Computed values

BEEF-vdW predicts that Ni₃Pd₃V₂ (space group Pmmm) ((1,1) superlattice) (remark: doubtful: it includes the strain energy of another functional's geometry) has a formation enthalpy of -0.16 eV atom⁻¹.
GGA-PBEsol predicts that Ag₄AuPt (space group P-3m1) ((3,3) superlattice) has a formation enthalpy of -0.03 eV atom⁻¹.
r²SCAN gives CdMgSe₂ (space group P4/mmm) a formation enthalpy of -1.03 eV atom⁻¹.
RPA@r2SCAN predicts that AlB2-type MgB2 (space group P6/mmm) has a formation enthalpy of -0.18 eV atom⁻¹. Experiment gives it a formation enthalpy of -51.5 kJ/mol, or -0.178 eV/atom (calorimetry).
OFR2 predicts that ζ′-Au₅Sn (remark: doubtful: it includes the strain energy of another functional's geometry) has a formation enthalpy of -0.03 eV atom⁻¹. When it is measured, the formation enthalpy is -34.8 kJ/mol, or -0.0601 eV/atom (ζ′, hcp).
r²SCAN gives Ga₄SSe₄Te (space group Pmm2) ((2,2) superlattice) a formation enthalpy of -0.66 eV atom⁻¹.
MS-PBEl predicts that Co₂Ga₃Mg₂ (space group C2/m) (remark: doubtful: it includes the strain energy of another functional's geometry) has a formation enthalpy of -0.22 eV atom⁻¹.
MACE-MPA-0 (machine-learned potential) gives a nanosheet of PbSe₂Zn (remark: doubtful: it includes the strain energy of another functional's geometry) a formation enthalpy of -0.45 eV atom⁻¹.
r²SCAN gives Ag₂BaCa₂Sr (space group Amm2) ((1,1) superlattice) a formation enthalpy of -0.15 eV atom⁻¹.
MACE-MPA-0 (machine-learned potential) predicts that NaTmS2 (space group R-3m) has a formation enthalpy of -1.87 eV atom⁻¹.
HSE gives CCoIrMgRu (space group Pmmm) ((3,3) superlattice) (remark: doubtful: it includes the strain energy of another functional's geometry) a formation enthalpy of 0.01 eV atom⁻¹.
mBEEF predicts that Au₂Ti (space group Cmcm) (remark: doubtful: it includes the strain energy of another functional's geometry) has a formation enthalpy of -0.48 eV atom⁻¹.